DFT-r2SCAN run on ThNiAl4Si2 (P4/mmm) finished: average net Bader charge per Th atom = 1.62 e, average net Bader charge per Ni atom = -3.95 e, average net Bader charge per Al atom = 1.68 e, average net Bader charge per Si atom = -2.20 e
DFT-r2SCAN run on Sc₄PtGa₃ intermetallic (Pmm2) finished: plasma frequency ω_p = 3.06 eV, rms electron group velocity at E_F = 3.47 ×10⁵ m/s, ρλ = 20.0 ×10⁻¹⁶ Ω m², minimum plasma energy ħω_p = 1.62 eV, plasma frequency along the direction where it is highest = 4.56 eV, electrical resistivity times electron mean free path (ρ·λ) for transport along the best axis = 9.85 ×10⁻¹⁶ Ω m²
DFT-r2SCAN run on Ho3Tl5 (Cmcm) finished: holmium 5d density of states at the Fermi energy per eV per holmium atom = 0.70, thallium 6s density of states at the Fermi energy per eV per thallium atom = 0.037, thallium 6p density of states at the Fermi energy per eV per thallium atom = 0.28
DFT-r2SCAN run on CuIn5S8 (C2) finished: formation energy = -0.70 eV per atom
DFT-r2SCAN run on Fe₄Rh₄Ir₅ intermetallic (I4/m) finished: shortest Fe–Ir distance = 2.61 angstrom, shortest Rh–Ir distance = 2.64 angstrom
r2SCAN+rVV10 run on Rb2PaBr2Cl4 (I4/mmm) finished: magnetic polarization J = 0.040 T
DFT-r2SCAN run on tetragonal CrB finished: incompressibility = 272 GPa [experiment: CrB (Cmcm): bulk modulus = 269 GPa (powder, X-ray diffraction under hydrostatic compression)]
DFT-r2SCAN run on K₃LiPb₂Sn₂ intermetallic (Cmcm) finished: mean atomic volume = 35.8 Å3/atom
DFT-r2SCAN run on Nb6W5Al (Immm) finished: Fermi-level density of states = 0.57 per eV per atom
r2SCAN+rVV10 run on KCePdSe3 (P21/m) finished: average net Bader charge per K atom = 0.82 e, average net Bader charge per Ce atom = 1.82 e, average net Bader charge per Pd atom = 0.02 e, average net Bader charge per Se atom = -0.88 e
DFT-r2SCAN run on palladium titanium selenide (PdTi₂Se₄) (C2/m) finished: second-order elastic constant C44 = 45.6 GPa, second-order elastic constant C55 = 37.1 GPa, second-order elastic constant C66 = 19.2 GPa, second-order elastic constant C15 = 1.2 GPa, second-order elastic constant C25 = 5.6 GPa, second-order elastic constant C35 = -6.0 GPa
DFT-r2SCAN run on lithium ytterbium copper nitride (Li₇Yb₂CuN₄) (Imm2) finished: bandgap calculated with spin–orbit coupling (SOC) = 0.00 eV
r2SCAN+rVV10 run on zinc indium telluride (ZnIn₂Te₄) (I4̄2m) finished: magnitude of C_Q(In) = 27.0 MHz, highest NQR transition frequency for In = 4.50 MHz, main component V_zz of the EFG tensor at Te = -27.5 ×10²¹ V/m², asymmetry parameter of the electric field gradient at Te = 0.38
DFT-r2SCAN run on HfTa₂Nb intermetallic (Immm) finished: volume-specific absorption cross-section σ_abs/V of a small sphere in H₂O (400–700 nm) = 19 μm²/μm³, volume-specific absorption cross-section σ_abs/V of a small sphere in H₂O (700–1350 nm) = 3.1 μm²/μm³
r2SCAN+rVV10 run on BAsO₃ (P2₁/c) finished: hole effective mass m_h* at 2° from [001] = 2.1 m_e, effective mass of holes in the b direction = 4.4 m_e, m_h at 2° to the (100) plane normal = 8.6 m_e
r2SCAN+rVV10 shifted to the HSE06 gap run on potassium terbium yttrium sulfide (K₃TbY₂S₆) (C2/m) finished: refractive index n (λ → ∞) = 2.15, optical permittivity ε_opt = 4.61, refractive index n (λ = 589 nm) = 2.24, static electronic birefringence = 0.097, refractive-index anisotropy at 589 nm = 0.122, Abbe value = 16
DFT-r2SCAN run on La3AlSn2 (Pnma) finished: DOS at the Fermi level (SOC included) = 0.53 per eV per atom
DFT-r2SCAN run on Ba₂InO₃Cl (P4/nmm) finished: density of states effective mass for electrons = 0.40 m_e, conduction-band effective DOS at 300 K = 6.4e+18 cm⁻³, energy distance from the lowest conduction band to the next = 0.13 eV, hole effective mass m_p* = 0.94 m_e, m_dh* = 2.3 m_e, effective density of states at the valence band edge at 300 K = 8.7e+19 cm⁻³
DFT-r2SCAN run on LaIr₂Al₁₀ intermetallic (Cmcm) finished: bare Drude plasma energy = 2.67 eV, smallest principal value of unscreened ħω_p = 2.49 eV, first (lowest) plasmon energy = 16.40 eV, total solar absorptance of an opaque surface = 40 %, T_vis of a 10 nm film = 14 %, width of the photon-energy range with hyperbolic dispersion = 0.00 eV
DFT-r2SCAN run on Ti2Ni9Al (P4/mmm) finished: imaginary part of the dielectric constant due to interband transitions at 0.5 eV = 30, imaginary part of the dielectric constant due to interband transitions at 0.75 eV = 27, imaginary part of the dielectric constant due to interband transitions at 1 eV = 35, imaginary part of the dielectric constant due to interband transitions at 1.25 eV = 51, imaginary part of the dielectric constant due to interband transitions at 1.5 eV = 61, imaginary part of the dielectric constant due to interband transitions at 2 eV = 38
DFT-r2SCAN run on nickel silicide (NiSi) (Pmmn) finished: average Bader volume of Ni = 11.5 Å³, average Bader volume of Si = 11.1 Å³
DFT-r2SCAN run on V4Mo3Ru (Pmmm) finished: bare Drude plasma energy = 6.15 eV, smallest principal value of unscreened ħω_p = 5.82 eV, first (lowest) plasmon energy = 11.16 eV, plasmonic figure of merit −ε′/ε″ at 633 nm = 0.13, total solar absorptance of an opaque surface = 34 %, T_vis of a 10 nm film = 15 %
DFT-r2SCAN run on barium bismuth oxide (Ba₂Bi₂O₅) (P2₁/c) finished: Pugh's ratio B/G = 1.93, longitudinal speed of sound = 3.29 km/s, S-wave velocity V_S = 1.82 km/s, Debye sound velocity v_D = 2.03 km/s, Debye temperature T_D = 227 K, theoretical minimum κ_L = 0.54 W/mK
DFT-r2SCAN run on BaAuZn intermetallic (P6₃/mmc) finished: formation energy = -0.59 eV per atom